First-principles data

monoclinic C$_4$H$_8$CuN$_2$O$_4$ (P2$_1$/c), pressurized to 2 GPa by PBEsol+D3(BJ) -> highest spin moment of any atom 0.556 μ_B
Fe2 P2 U1 (P4/nmm), (001)-plane biaxial strain: +1.5% by GGA-PBEsol -> min. optical phonon freq. at Γ (imag. as negative) 70.04 cm⁻¹
Zr2N2Te (Immm) by PET-OMAD-S (machine-learned potential) -> Debye temperature from elastic constants 355.9 K
tetragonal Mo$_3$GeSi$_5$ (I4mm), under biaxial strain of +1% in the (110) plane by PBEsol+DMFT -> largest lasting magnetic moment of any d shell in the paramagnetic regime 0.065 μ_B, maximum instantaneous local moment of a d shell 1.687 μ_B, quasi-particle mass in units of the bare band mass 1.058
orthorhombic Cs$_3$AuGe$_4$ (Pmmn), +2.4% (001) biaxial strain, out-of-plane dimension fixed by PBEsol+D3 -> computed band gap 0.92 eV
Pb2H7NS (Cc) by GW (G₀W₀@HSE06) -> computed direct band gap 3.112 eV
L10 CoPt (P4/mmm), under biaxial strain of +1.5% in the (001) plane by rSCAN -> density of states within about 0.2 eV of the Fermi energy 0.824 states/eV per atom, average electron speed at the Fermi level 4.239 10⁵ m/s, near-E$_F$ spin polarization -64.96 %, highest spin moment of any atom 2.172 μ_B, strain energy per atom 6.505 meV/atom, average in-plane stress (tensile positive) 4.860 GPa [lab value: CoPt (P4/mmm): ordered moment 1.7 μB (for Co, on a powder)]
cubic GeTe, pressurized to 4 GPa by SCAN+rVV10 -> mean atomic volume 24.2 Å³ per atom [lab value: GeTe (Fm-3m) at ambient pressure: volume 27.27 Å³/atom (diffraction)]
hexagonal LaAuGe (P6$_3$/mmc) by r²SCAN -> formation energy -0.99 eV/atom
rhombohedral ordered ZnS$_{0.5}$Se$_{0.5}$ (R3m), pressurized to 4.5 GPa by PBEsol+D3 -> hole eff. mass (directional harmonic avg.) 0.303 m₀
SbP3N4 (Cm) by r²SCAN (remark: doubtful: the gap is so narrow that the bands may be crossed or inverted) -> computed band gap 0.09 eV
C10H10Br4N2Pt (C2/m), +4.5% shear strain between [001] and [010] by rev-vdW-DF2 -> computed band gap 0.53 eV
Cd2Hg4S5Se (P3m1) by PET-OMat-S (machine-learned potential) -> min. optical phonon freq. at Γ (imag. as negative) 18.61 cm⁻¹
monoclinic ordered Mg$_{0.25}$Hg$_{0.75}$Se (Pc), -1% axial strain in the [001] direction by PET-OMAD-S (machine-learned potential) -> strain energy per atom 0.337 meV/atom, uniaxial stress (tension positive) -0.378 GPa
rhombohedral VBO$_3$ (R$\bar{3}$) by GGA-PBEsol (remark: not the ground state) -> highest spin moment of any atom 1.741 μ_B
C11H20P2O3 (P1) by DD-r²SCANH -> computed band gap 6.41 eV